Simulation summary

At the r2SCAN meta-GGA level, CuBS2 (No. 122) shows a lattice parameter a of 4.987 Å, a unit-cell parameter c of 9.043 Å, a mass per unit volume of 4.089 g cm⁻³, a mean nearest-neighbour distance of 2.027 Å, a shortest center-to-vertex distance in the B coordination polyhedron of 1.949 Å and a maximum distance from B to its first-shell neighbors of 1.949 Å. In the lab, it shows a = 5.044, c = 8.947 Å (powder X-ray diffraction). According to r2SCAN meta-GGA, Ba2SH2 (No. 164) (at 1.5 GPa) has a lattice parameter a of 4.453 Å, a unit-cell parameter c of 7.262 Å, a mass per unit volume of 4.111 g cm⁻³, a mean nearest-neighbour distance of 2.774 Å, a shortest center-to-vertex distance in the Ba coordination polyhedron of 2.678 Å and a maximum distance from Ba to its first-shell neighbors of 2.729 Å.